First-principles data

In the lab, Sb2SeTe2 (R-3m) shows a band gap of 0.34 eV (296 K, optical transmission). Sb$_{2}$SeTe$_{2}$ in R3m was studied in r2SCAN0, where its calculated band-gap energy equals 0.8 eV.
Within PBE, Fe$_{7}$Co$_{4}$Ni$_{3}$ in P4/mmm is found to have an a-axis lattice constant of 2.697 Å, a lattice parameter c of 22.16 Å, a density of 8.269 g/cm^3, a mean nearest-neighbour (NN) spacing of 2.470 Å, a min. Co–1NN distance of 2.433 Å and a largest Co–ligand distance in the first coordination shell of 3.073 Å.